First-principles data

Formula; Space group; Case; Functional; Volume per atom [Å³ per atom]; lab value
SiS (silicon(II) sulfide); Cmc2_1, #36; -; DFT (LDA); 20.7; -
RhAu5; C2/m; -; DFT (r2SCAN); 16.9; -
C5H8N4O4; Cc; at 4 GPa; HSE06+D3(BJ); 8.0; C5H8N4O4 (Cc) at ambient pressure: volume = 9.37 Å³/atom (100 K, diffraction)
NaSr2Pb2B3N6; Fmmm; -; SevenNet-l3i5 (machine-learned potential); 15.6; -